DFT results

TaBiPb2O6 [P4/mmm], pressure: 4 GPa
functional: DFT (PBEsol)
volume: 15 Å³ per atom

Zn2NiO3 [P-3m1]
functional: DFT (PBEsol)
volume: 9 Å³ per atom

Hf2ScN [P63/mmc], -1.5% biaxial strain in the (10-10) plane
functional: r2SCAN meta-GGA
lattice constant c: 15.42 Å
density: 10.03 g/cm³
mean distance to the nearest neighbour: 2.469 Å
shortest distance from Hf to its first shell of neighbours: 2.236 Å
longest distance from Hf to its first shell of neighbours: 2.264 Å
strain normal to the (10-10) plane: 0.824 %

Ga2In4P3As3 [P3m1]
functional: GAM
formation energy: -0.1 eV per atom

Li2MgGeSe4 [I-42m]
functional: PBEsol0
calculated band gap: 3.3 eV

Rh8Ru [I4/mmm], (001) in-plane biaxial strain of +1%
functional: r2SCAN meta-GGA
volume: 14 Å³ per atom

HfLi2Cs2S4 [C222]
functional: r2SCAN meta-GGA
mean electron effective mass: 0.94 electron masses

Ge2SnSiO8 [Pmmm], uniaxial [001] strain of -1%
functional: GLLB-SC
calculated smallest direct gap: 3.731 eV

Al4PtCo3 [Pmmm]
functional: DFT-LDA
remark: doubtful: it includes the strain energy of another functional's geometry
formation energy: -0.7 eV per atom

LuOBr (lutetium oxide bromide) [Pmmn], keeping the ScOBr lattice
functional: r2SCAN+rVV10+SOC
mean electron effective mass: 0.71 electron masses

Ga4MoVTi [I-4m2]
functional: HSE06 hybrid DFT
formation energy: -0.3 eV per atom

Sn2HgMgAs4 [I-4]
functional: MACE-MPA-0 (machine-learned potential)
bulk modulus: 47 GPa

GaAlHf6P [P-6]
functional: MACE-MPA-0 (machine-learned potential)
elastic constant C44: 81.47 GPa
Poisson's ratio (Hill average): 0.306
longitudinal speed of sound in a polycrystal: 4.219 km/s
transverse speed of sound in a polycrystal: 2.231 km/s
elastic Debye temperature: 276.4 K

GdAgO2 [P63/mmc]
functional: DFT (PBEsol)
lattice constant a: 3.564 Å
lattice constant c: 12.24 Å
density: 7.327 g/cm³
mean distance to the nearest neighbour: 2.095 Å

chalcopyrite copper thiogallate
functional: OFR2
calculated band gap: 0.9 eV
measured: band gap 2.38 eV (chalcopyrite, 298 K)

NiPt2Fe3 [P3m1]
functional: OFR2
density of states within about 0.2 eV of the Fermi level: 0.972 states/eV per atom
spin polarisation near the Fermi level: -63.03 %
largest spin moment on one atom: 2.950 μB

CaZrNi2Sb2 [R3m]
functional: revTPSS
remark: doubtful: it includes the strain energy of another functional's geometry
formation energy: -0.7 eV per atom

Mn5Ge [R32]
functional: r2SCAN meta-GGA
remark: not the ground state; doubtful
volume: 15 Å³ per atom

CoNb2 [P-3m1], (0001) in-plane biaxial strain of -2%
functional: r2SCAN meta-GGA
net magnetic moment: 0.4 μB per atom

Al4NP2As [Pmm2]
functional: PET-MAD-S 1.6 (machine-learned potential)
lowest optical phonon at the zone centre (negative if imaginary): 109.0 cm⁻¹

HgLi8 [I4/mmm]
functional: DFT-LDA
remark: doubtful: the k-mesh, or the interpolation on it, may be too coarse
density of states within about 0.2 eV of the Fermi level: 0.413 states/eV per atom

C10HgMn2O10 [P-1], +4.5% biaxial strain in the (010) plane
functional: RS-DDH
calculated band gap: 5.0 eV

C5H7N3O3 [P21/c]
functional: rVV10
volume: 9 Å³ per atom
measured: volume 9.69 Å³/atom (200 K, diffraction)

CuNiRu [Imm2], +2.4% axial strain along [010] at fixed cross-section
functional: r2SCAN meta-GGA
density of states within about 0.2 eV of the Fermi level: 1.464 states/eV per atom
mean Fermi velocity: 2.087 10⁵ m/s
energy relative to the unstrained cell: 5.545 meV/atom
uniaxial stress, positive in tension: 6.258 GPa